First-principles data

r2SCAN gives PtMn in P4/mmm (+0.8% uniaxial strain along [001]) an atomic volume of 14.8 A^3/atom. Measurements on unstrained PtMn (P4/mmm) find a volume of 13.79 Å³/atom (diffraction).
r2SCAN predicts that monoclinic Ca3Fe2CuO6 in C2/m has an atomic volume of 12.0 A^3/atom.
PBEsol gives monoclinic YFCl2 in C2/c an atomic volume of 20.0 A^3/atom.
PBEsol gives cubic Zr3ZnN in Pm-3m an atomic volume of 17.0 A^3/atom.
r2SCAN+D3(BJ)-ATM gives monoclinic Sr2GeO4 in P21/m (at 6 GPa) an atomic volume of 14.2 A^3/atom.
PET-OMAD-S (machine-learned potential) predicts that orthorhombic CuGe2P3 in Imm2 has an atomic volume of 19.0 A^3/atom.
PBEsol gives trigonal Ta4CN in P-3m1 an atomic volume of 13.4 A^3/atom.
PET-OMat-S+D3(BJ) (machine-learned potential) predicts that rhombohedral Li7TaO6 in R3 (-2.4% biaxial strain in the (0001) plane) has an atomic volume of 8.7 A^3/atom.
SevenNet-0 (machine-learned potential) predicts that Zn4InGaO7 in P63/mmc (-1.2% biaxial strain in the (11-20) plane) has an atomic volume of 12.2 A^3/atom.
MS0 predicts that hexagonal ScGa2 in P6/mmm has an atomic volume of 17.5 A^3/atom. Experiment gives ScGa2 (Imma) a volume of 18.06 Å³/atom (diffraction).
optPBE-vdW gives RbMgInBr6 in P312 an atomic volume of 35.5 A^3/atom.
r2SCAN+rVV10 gives tetragonal Ti2Ge in P4/nmm an atomic volume of 16.1 A^3/atom.
PET-OMAD-S (machine-learned potential) gives 4H-Ag (-1% biaxial strain in the (0001) plane) an atomic volume of 16.4 A^3/atom. As measured, unstrained Ag (P63/mmc) has a volume of 18.04 Å³/atom (diffraction).
MACE-MPA-0 (machine-learned potential) gives orthorhombic In4GaAs4P in Imm2 an atomic volume of 27.8 A^3/atom.
r2SCAN gives tetragonal Ba2Ca2P2O in I4/mmm an atomic volume of 25.8 A^3/atom.
SevenNet-l3i5 (machine-learned potential) predicts that tetragonal CaCuAs in P4/nmm has an atomic volume of 19.6 A^3/atom.
PBEsol predicts that Ca2GeO4 in Ama2 has an atomic volume of 13.2 A^3/atom. In the lab, Ca2GeO4 (Pnma) shows a volume of 14.46 Å³/atom (295 K, diffraction).
MEAM (force field) gives L12 TiPd3 in Pm-3m (-1% biaxial strain in the (001) plane) an atomic volume of 14.8 A^3/atom. In experiments on unstrained TiPd3 (Pm-3m), the volume is 13.94 Å³/atom (diffraction).
r2SCAN predicts that hexagonal Ti6AgGa in P-6m2 has an atomic volume of 16.6 A^3/atom.
r2SCAN predicts that orthorhombic AgHg2InSe2S2 in Fmm2 has an atomic volume of 27.0 A^3/atom.
PBEsol predicts that orthorhombic CsTlCaBrI3 in Imm2 has an atomic volume of 43.3 A^3/atom.
PBEsol predicts that tetragonal CdGa3 in P4/mmm has an atomic volume of 18.8 A^3/atom.
SCAN+rVV10 gives omega-phase Zr an atomic volume of 22.8 A^3/atom. As measured, Zr (Im-3m) has a volume of 23.72 Å³/atom (diffraction).
r2SCAN gives monoclinic Ti2NbC in C2/m an atomic volume of 14.3 A^3/atom.